[LDA] cesium potassium thallium chloride (CsK2TlCl4) in P2/m, no. 10, +1.5% equibiaxial strain in (010): volume = 31 Å³/atom
[r2SCAN] nickel molybdenum silicide (NiMo2Si2) in C2/m, no. 12, -1% uniaxial strain parallel to [001]: volume = 13 Å³/atom
[r2SCAN+rVV10] C18H10Cl2N2O4 in P21/c, no. 14, pressure: 3 GPa: volume = 9 Å³/atom; vs experiment: C18H10Cl2N2O4 (P21/c) at ambient pressure: volume = 10.73 Å³/atom (300 K, diffraction)
[r2SCAN] intermetallic TiNb2Ru4Al in R-3m, no. 166: volume = 15 Å³/atom
[PBEsol] Ca3Ag3AsP2 in P-6, no. 174: volume = 20 Å³/atom
[r2SCAN] intermetallic Ni2CoSn in F-43m, no. 216: volume = 13 Å³/atom
[r2SCAN] zinc rhodium silicide (ZnRhSi2) in P4/nmm, no. 129, +1.5% uniaxial strain parallel to [010]: volume = 15 Å³/atom
[PBEsol] ordered Pt3In0.5Al0.5 in P4/mmm, no. 123: volume = 15 Å³/atom
[r2SCAN] tin telluride (SnTe2) in Pa-3, no. 205, +3% equibiaxial strain in (111): volume = 37 Å³/atom
[r2SCAN+D3(BJ)] MgCdPb2O4 in Pmm2: volume = 17 Å³/atom
[r2SCAN] MgCd4S4Se in Imm2: volume = 25 Å³/atom
[HSE06] calcium silver sulfide (CaAg2S2) in P-3m1, no. 164: volume = 21 Å³/atom
[LDA] ordered TiIn0.5Al0.5 in P4/mmm, no. 123, +1.6% equibiaxial strain in (100): volume = 17 Å³/atom
[r2SCAN] Al3N2As in I-4m2: volume = 14 Å³/atom
[PET-OMAD-S (machine-learned potential)] Sc4CSeS2 in Cmmm, no. 65: volume = 16 Å³/atom
[r2SCAN] intermetallic TiWPt2Al4 in Pmm2, no. 25, -3% equibiaxial strain in (001): volume = 15 Å³/atom
[r2SCAN] NpGa2 in Fd-3m: volume = 20 Å³/atom
[PBEsol] sodium scandium tungsten oxide (NaScW2O8) in P-3m1, no. 164: volume = 16 Å³/atom
[PET-OMat-S (machine-learned potential)] BaPbTiNbO6 in I4/mmm, no. 139: volume = 14 Å³/atom
[rVV10] C4H5IN2O in P-1, no. 2: volume = 12 Å³/atom; vs experiment: volume = 12.42 Å³/atom (296 K, diffraction)
[PET-OMAD-S (machine-learned potential)] ordered Hg0.5Zn0.5S0.25Se0.75 in R3m, no. 160: volume = 25 Å³/atom
[BEEF-vdW] intermetallic BaZn2Bi2 in P-3m1, no. 164: volume = 33 Å³/atom
[r2SCAN] intermetallic Zr2AuGa3 in R-3m, no. 166: volume = 17 Å³/atom
[r2SCAN] mercury manganese sulfide (HgMn6S7) in I-4m2, no. 119: volume = 23 Å³/atom